DFT results

According to HSE12s, K2TlSbCl6 (R3, rhombohedral) has a theoretical width of the largest electronic gap close to EF of 3.304 eV and a theoretical energy separation between the highest filled and lowest empty states of 3.304 eV.
At the CHGNet 0.3.0 (machine-learned potential) level, SrFeO2Cl (C2/m, monoclinic) (remark: not the ground state) shows a VRH shear modulus G of 15.30 GPa, a Hill Young's modulus EH of 41.46 GPa, a VRH Poisson's ratio of 0.355, a longitudinal sound velocity vl (polycrystalline) of 4.272 km s⁻¹, a polycrystalline shear wave velocity of 2.025 km s⁻¹ and a θD from elastic constants of 255.2 K.
At the MS1 level, Te substituting for Ta in double perovskite Sr2AlTaO6 (Fm-3m) (1 in 4) (remark: doubtful: it includes the strain energy of another functional's geometry) shows a substitution energy of 8.07 eV.
According to TM, a substitutional gallium impurity at the zinc site (site 2 of 3) in ScZn3AlO6 (R3m, rhombohedral) (substituted fraction x = 1/12) has a theoretical width of the largest electronic gap close to EF of 1.886 eV and a theoretical energy separation between the highest filled and lowest empty states of 0.000 eV.
According to r²SCAN, Pd4AuIn(010) (C2/m, monoclinic) (7.8 Å thick film) has a theoretical energy band gap of 0.00 eV.
At the MACE-MPA-0 (machine-learned potential) level, the (110) surface of Ta3W2Mo (P4/mmm) (9.1 Å film) shows a γ_surf of 2.89 J/m2.
According to MACE-MPA-0 (machine-learned potential), LiLuS2(001) (I41/amd, tetragonal) (8.1 Å thick film) has a γ_surf of 0.53 J/m2.
At the DD-PBE0 level, Te substituting for P in MgP2H10O10 (P-1) (1 in 4) (remark: doubtful) shows a theoretical width of the largest electronic gap close to EF of 4.569 eV.
According to vdW-DF3-opt1, Sr2MgPt2Sn3(010) (Cm, monoclinic) (4.4 Å thick film) has a DOS within ~0.2 eV of EF of 0.603 states/eV per atom.
At the r2SCAN+rVV10 level, a substitutional tin impurity at the niobium site in Nb3S4 (P63/m, hexagonal) (substituted fraction x = 1/12) shows a DOS within ~0.4 eV of EF of 0.362 states/eV per atom.
At the M06-2X level, neutral interstitial oxygen in LiAlPb2O6 (R3, rhombohedral) (40-atom simulation cell) shows a theoretical width of the largest electronic gap close to EF of 4.808 eV and a theoretical energy separation between the highest filled and lowest empty states of 4.808 eV.
According to HSE06, SrMg3ZnO5 (Cm, monoclinic) (remark: doubtful: it includes the strain energy of another functional's geometry) has a ΔE_mix vs. C2/m SrMg4O5 and C2/m SrZn4O5 of -10.92 meV/atom.
At the r²SCAN level, Ti2Rh(110) (I4/mmm, tetragonal) (10.7 Å thick film) shows a vacuum work function of 4.18 eV.
At the PBEsol level, FePdNi4(110) (C2/m, monoclinic) (12.8 Å thick film) shows a vacuum work function of 4.81 eV.
According to PET-OMat-S (machine-learned potential), Ta4TiTl3 (Cmmm, orthorhombic) (remark: doubtful: the cell and its end members may not have kept one structure) has a ΔE_mix vs. Cmmm Ti5Tl3 and Cmmm Ta5Tl3 of 15.93 meV/atom.
At the r²SCAN level, Co2AgAl3 (P4/mmm, tetragonal) shows a DOS within ~0.4 eV of EF of 0.444 states/eV per atom.
Measurements on undoped CdSiP2 (chalcopyrite, I-42d) find a band gap of 2.21 eV. According to HSE06, a substitutional ruthenium impurity at the cadmium site in CdSiP2 (I-42d, tetragonal) (substituted fraction x = 1/8) (remark: doubtful) has a theoretical width of the largest electronic gap close to EF of 0.483 eV.
According to SCAN+rVV10, VMoB2 (Pmc21) has an average volume per atom of 9.6 Å³/atom.
Experiment gives undoped BiI (C2/m) a band gap of 0.09 eV (ARPES). According to HSE06+D3(BJ), a neutral bismuth vacancy (site 4 of 4) in BiI (P-1, triclinic) (32-atom simulation cell) has a theoretical width of the largest electronic gap close to EF of 0.777 eV and a theoretical energy separation between the highest filled and lowest empty states of 0.000 eV.
At the r2SCAN+SOC level, a substitutional bromine impurity at the chlorine site in Cs2SnCl2At2 (I4/mmm, tetragonal) (substituted fraction x = 1/10) (remark: doubtful: it includes the strain energy of another functional's geometry) shows a substitution energy of 0.32 eV.
At the PBEsol level, IrSnTe4 (C2/m) shows an average volume per atom of 27.1 Å³/atom.
According to PBEsol+DMFT, Fe(111) (Fm-3m, cubic) (5.9 Å thick film) has a maximum long-time d-shell magnetic moment in the paramagnetic phase of 0.940 μB, a maximum equal-time d-shell moment of 2.084 μB and a quasiparticle mass renormalisation of 2.077.
At the r²SCAN level, Y3CoTe (P21/m, monoclinic) shows an E_form of -0.68 eV/atom.
According to r2SCAN+SOC, Os2B3 (P63/mmc, hexagonal) (remark: doubtful: it includes the strain energy of another functional's geometry) has an E_form of -0.25 eV/atom.
According to HSE06, Ta2VRu5 (Pbam) has a theoretical energy band gap of 0.00 eV.
According to TM, the (0001) surface of Sn2Se3 (R-3c) (9.7 Å film) (remark: doubtful: the cell isn't fully relaxed) has a vacuum work function of 4.62 eV.
At the PBEsol level, double perovskite Sr2IrCuO6(100) (5.3 Å thick film) (remark: not the ground state) shows a highest spin magnetic moment among all atomic sites of 0.000 μB.
At the rMS-RPBEl level, a neutral hafnium vacancy (8-fold site) in Hf5Si4 (P-31m, trigonal) (54-atom supercell, Si-rich conditions) (remark: doubtful: it includes the strain energy of another functional's geometry) shows a formation enthalpy of 1.68 eV.
According to HSE06, a substitutional nitrogen impurity at the oxygen site (4-fold site) in BaSrSe2O8 (R-3, rhombohedral) (3.12% N doping) (remark: doubtful) has a theoretical width of the largest electronic gap close to EF of 2.929 eV.
At the rVV10 level, Hf4SSe6Te (Cm, monoclinic) shows a theoretical energy band gap of 0.18 eV.
According to r²SCAN, Zr3Fe2Cu (P4/mmm) (remark: doubtful: the average over energy may be far from the value at the Fermi level itself, and can even change the other way) has a DOS within ~0.4 eV of EF of 0.663 states/eV per atom.
According to SCAN+rVV10, Hf2VC3(001) (I4/mmm, tetragonal) (13.3 Å thick film) (remark: doubtful: it includes the strain energy of another functional's geometry) has a γ_surf of 1.86 J/m2.